Computed values

PET-OMat-S (machine-learned potential) predicts that LaYPtPd (space group F-43m, #216) has a shear modulus (Hill average) of 17.90 GPa, a Young's modulus (Hill average) of 50.25 GPa, an elastic constant C11 of 126.1 GPa, an elastic constant C12 of 66.98 GPa, an elastic constant C44 of 12.65 GPa and a Poisson's ratio (Hill average) of 0.403.

PET-OMAD-S (machine-learned potential) predicts that Nb2Se3 (space group P21/m) has a shear modulus (Hill average) of 39.39 GPa, a Young's modulus (Hill average) of 102.0 GPa, a Poisson's ratio (Hill average) of 0.295, a longitudinal speed of sound in a polycrystal of 4.353 km/s, a transverse speed of sound in a polycrystal of 2.348 km/s and an elastic Debye temperature of 289.2 K. As measured, it has a Debye temperature of 223 K (monoclinic, Mo2S3 type, single crystal, calorimetric, relaxation calorimetry).

PBEsol predicts that AgCdAlTe3 (space group Cm) has a shear modulus (Hill average) of 15.64 GPa, a Young's modulus (Hill average) of 42.17 GPa, a Poisson's ratio (Hill average) of 0.348, a longitudinal speed of sound in a polycrystal of 3.471 km/s and a transverse speed of sound in a polycrystal of 1.676 km/s.

PET-OMat-S (machine-learned potential) gives ScBiV2O8 (space group I-4m2, #119) a shear modulus (Hill average) of 42.21 GPa, a Young's modulus (Hill average) of 113.9 GPa, a highest zone-centre vibration of the computed cell of 878.8 cm⁻¹, an energy of mixing from BiVO4 and ScVO4 in the I41/amd structure of 30.32 meV/atom, a Poisson's ratio (Hill average) of 0.349 and a longitudinal speed of sound in a polycrystal of 6.072 km/s.

PBEsol predicts that AgInGeO4 (space group I-4, #82) has a shear modulus (Hill average) of 12.06 GPa, a Young's modulus (Hill average) of 33.94 GPa, an elastic constant C11 of 91.94 GPa, an elastic constant C12 of 67.32 GPa and an elastic constant C13 of 57.88 GPa.

PET-OMAD-S (machine-learned potential) predicts that IrIn6 (space group P4/mmm, #123) has a shear modulus (Hill average) of 16.37 GPa, a Young's modulus (Hill average) of 45.16 GPa, an elastic constant C11 of 95.00 GPa, an elastic constant C12 of 52.42 GPa, an elastic constant C13 of 44.45 GPa and an elastic constant C33 of 87.98 GPa.

MACE-MPA-0 (machine-learned potential) predicts that Ti2Si3C5 (space group I-4m2) has a shear modulus (Hill average) of 68.93 GPa, a Young's modulus (Hill average) of 182.4 GPa, an elastic constant C11 of 322.9 GPa, an elastic constant C12 of 45.86 GPa, an elastic constant C13 of 137.4 GPa and an elastic constant C33 of 265.9 GPa.

SevenNet-l3i5+D3(BJ) (machine-learned potential) predicts that LaHfNbO6 (space group P-31c, #163) has a shear modulus (Hill average) of 55.56 GPa, a Young's modulus (Hill average) of 146.4 GPa, an elastic constant C11 of 261.9 GPa, an elastic constant C12 of 133.0 GPa, an elastic constant C13 of 92.62 GPa and an elastic constant C33 of 135.7 GPa.